DFT results

GaAl3P4 (P-43m) by HSE06 -> calculated band gap 2.30 eV
zinc-blende CdTe by HSE06 -> calculated least direct gap 1.57 eV, calculated band gap with spin-orbit coupling 1.27 eV; vs expt.: band gap = 1.45 eV (298 K), band gap = 1.45 eV (bulk)
KGdMo2O8 (P-1) by r2SCAN+U -> free path beyond which half of the heat is carried at 300 K by the Boltzmann equation in r2SCAN+U 7.5 nm, share of the heat-carrying phonons' scattering that is by four-phonon collisions at 300 K by the Boltzmann equation in r2SCAN+U 16.5 %, rise in the lattice thermal conductivity in r2SCAN+U at 300 K with one isotope of each element 0.5 %
Mg2SnGeN4 (Pc) by r2SCAN -> calculated least direct gap 2.30 eV
RbAgHfTe$_3$ (P2$_1$/m, No. 11) by r2SCAN -> volume 33.0 Å³ per atom; vs expt.: volume = 31.51 Å³/atom (diffraction)
FeSb$_4$ (C2/m, No. 12), temperature: 300 by Boltzmann equation in PBEsol -> mean width of the phonons, as a share of their frequency, at 300 K by the Boltzmann equation in PBEsol 0.75 %, share of the lattice thermal conductivity that is tunnelling between modes at 300 K by the Boltzmann equation in PBEsol 0.39 %
CaBi$_2$O$_4$ (C2/m, No. 12) by r2SCAN+rVV10 -> density 7.33 g/cm³, energy above competing phases 24 meV/atom, cohesive energy 4.57 eV/atom
TlPm2I2 (R-3m) by rev-vdW-DF2 -> volume 35.2 Å³ per atom
pyrite-type MgTe$_2$ (Pa$\bar{3}$, No. 205) by HSE06 -> calculated least direct gap 1.89 eV
MnP-type MoAs by r2SCAN -> resistivity at 300 K of a square wire 8 nm wide in r2SCAN, with any correction for spin-orbit coupling 63.2 μΩ cm, Drude lifetime of the electrons at 300 K in r2SCAN, with any correction for spin-orbit coupling 9.3 fs, phonon-limited resistivity at 77 K by Ziman's formula 8.43 μΩ cm, plasma energy in r2SCAN, with any correction for spin-orbit coupling 3.06 eV, rise of the phonon-limited resistivity with temperature at 300 K in r2SCAN, with any correction for spin-orbit coupling 0.365 % per K, ratio of the highest to the lowest resistivity by direction in r2SCAN, with any correction for spin-orbit coupling 1.85
MnAs$_2$Se$_4$ (C2/m, No. 12) by r2SCAN+rVV10 (remark: without scattering by spins) -> lattice thermal conductivity along a at 300 K by the Boltzmann equation in r2SCAN 1.36 W/(m K), lattice thermal conductivity along b at 300 K by the Boltzmann equation in r2SCAN 2.83 W/(m K), lattice thermal conductivity along c at 300 K by the Boltzmann equation in r2SCAN 0.71 W/(m K), mean lattice thermal conductivity with one isotope of each element at 300 K by the Boltzmann equation in r2SCAN 1.59 W/(m K), lattice thermal conductivity in its best direction at 300 K by the Boltzmann equation in r2SCAN 2.83 W/(m K)
Hf2TaMn3 (P-3m1), double counting: fixed, bands: r2scan, kelvin: 600 by r2SCAN+DMFT at 600 K with a fixed double counting, paramagnetic, with an assumed rate for phonons (remark: with mostly assumed scattering) -> resistivity at 600 K by DMFT 24 μΩ cm, paramagnet's Seebeck coefficient at 600 K by DMFT -1 μV/K